We ran rev-vdW-DF2 on hexagonal BN (space group P-6m2) (-2% biaxial strain parallel to (0001)) (remark: doubtful) and found that its lattice parameter c is 6.515 angstrom. When unstrained BN (α-BN, graphite type, P-6m2) is measured, a = 2.504, c = 6.674 Å.

We ran DFT (PBEsol) on BaAu2 (space group P6/mmm) (-0.5% biaxial strain in the (10-10) plane) and found that its lattice parameter c is 4.107 angstrom, its mass density is 10.87 g cm⁻³, its mean NN distance is 2.982 angstrom, its shortest Au–neighbor distance in the first coordination shell is 2.758 angstrom, its distance from Au to its farthest first-shell neighbor is 2.759 angstrom and its relative change in the (10-10) interplanar spacing is 0.540 %. In the lab, unstrained BaAu2 (P6/mmm) shows a = 4.804, c = 4.119 Å.

We ran r2SCAN+D3(BJ) on ZnBr2 (space group R-3m) (remark: doubtful) and found that its lattice parameter c is 18.62 angstrom. Experimentally, it has a = 3.92, c = 18.73 Å (CdCl2 type).

We ran DFT (PBEsol) on tetragonal ordered Sc0.5Al0.5N (space group P-4m2) (+0.75% biaxial strain parallel to (100)) and found that its lattice parameter c is 4.683 angstrom, its mass density is 3.339 g cm⁻³, its mean NN distance is 1.972 angstrom, its shortest Al–neighbor distance in the first coordination shell is 1.934 angstrom, its distance from Al to its farthest first-shell neighbor is 1.945 angstrom and its relative change in the (100) interplanar spacing is -0.511 %.

We ran DFT (PBEsol) on HfSiC2 (space group P-4m2) (-1% uniaxial strain along [100]) and found that its lattice parameter c is 4.817 angstrom, its mass density is 7.444 g cm⁻³, its mean NN distance is 1.984 angstrom, its shortest C–neighbor distance in the first coordination shell is 1.931 angstrom, its distance from C to its farthest first-shell neighbor is 2.134 angstrom and its mean ε_trans is 0.242 %.

We ran DFT (PBEsol) on infinite-layer CaCuO2 (-1% biaxial strain parallel to (100)) and found that its lattice parameter c is 3.117 angstrom, its mass density is 4.978 g cm⁻³, its mean NN distance is 2.037 angstrom, its shortest O–neighbor distance in the first coordination shell is 1.890 angstrom, its distance from O to its farthest first-shell neighbor is 1.920 angstrom and its relative change in the (100) interplanar spacing is 0.616 %. As measured, unstrained CaCuO2 (tetragonal, P4/mmm) has a = 3.85, c = 3.16 Å.

When InAlN2 (space group P3m1) (-1.2% biaxial strain in the (10-10) plane) is calculated with DFT (PBEsol), the lattice parameter c is 5.389 angstrom, the mass density is 5.539 g cm⁻³, the mean NN distance is 1.943 angstrom, the shortest N–neighbor distance in the first coordination shell is 1.856 angstrom, the distance from N to its farthest first-shell neighbor is 2.162 angstrom and the relative change in the (10-10) interplanar spacing is 0.962 %.

We ran DFT (PBEsol) on AlB2-type ScB2 (-1.6% biaxial strain parallel to (10-10)) and found that its lattice parameter c is 3.427 angstrom, its mass density is 3.857 g cm⁻³, its mean NN distance is 2.015 angstrom, its shortest B–neighbor distance in the first coordination shell is 1.785 angstrom, its distance from B to its farthest first-shell neighbor is 1.814 angstrom and its relative change in the (10-10) interplanar spacing is 0.399 %. Experiment gives unstrained ScB2 (AlB2 type, P6/mmm) a density of 3.67 g/cm³ (298 K). Experiment gives unstrained ScB2 (hexagonal, P6/mmm) a = 3.146, c = 3.518 Å.

We ran DFT (r2SCAN) on calcite-type NaNO3 (remark: doubtful) and found that its lattice parameter c is 16.24 angstrom, its shortest Na–neighbor distance in the first coordination shell is 2.365 angstrom and its distance from Na to its farthest first-shell neighbor is 2.365 angstrom. As measured, it has a = 5.07, c = 16.81 Å (calcite type, single crystal, Laue X-ray diffraction).

When CdCl2-type CdBr2 (+1.5% [11-20] uniaxial strain) is calculated with PBE+D3(BJ), the lattice parameter c is 18.78 angstrom, the mass density is 5.159 g cm⁻³, the mean NN distance is 2.786 angstrom, the shortest Br–neighbor distance in the first coordination shell is 2.786 angstrom, the distance from Br to its farthest first-shell neighbor is 2.810 angstrom and the mean ε_trans is -0.467 %. When unstrained CdBr2 (C19, R-3m) is measured, the density is 5.192 g/cm³. When unstrained CdBr2 (CdCl2 type, R-3m) is measured, c = 18.67 Å.

When rhombohedral Al2NP (space group R3m) (-2.4% biaxial strain parallel to (0001)) is calculated with PBE+D3(BJ), the lattice parameter c is 17.58 angstrom, the mass density is 2.865 g cm⁻³, the mean NN distance is 2.010 angstrom, the shortest P–neighbor distance in the first coordination shell is 2.230 angstrom, the distance from P to its farthest first-shell neighbor is 2.332 angstrom and the relative change in the (0001) interplanar spacing is 1.214 %.

We ran DFT (PBEsol) on Al2PSb (space group P-4m2) (+2% uniaxial strain along [100]) and found that its lattice parameter c is 5.756 angstrom, its mass density is 3.478 g cm⁻³, its mean NN distance is 2.475 angstrom, its shortest Sb–neighbor distance in the first coordination shell is 2.613 angstrom, its distance from Sb to its farthest first-shell neighbor is 2.624 angstrom and its mean ε_trans is -0.528 %.